ordered Mg$_{0.125}$Zn$_{0.875}$S$_{0.125}$Se$_{0.875}$ (space group P3m1) by PET-OMAD-S (machine-learned potential) => volume 22.4 Å³/atom
SrLiSb (space group P$\bar{6}$m2) by r²SCAN => volume 28.9 Å³/atom; vs experimental value: SrLiSb (Pnma): volume = 27.29 Å³/atom (diffraction)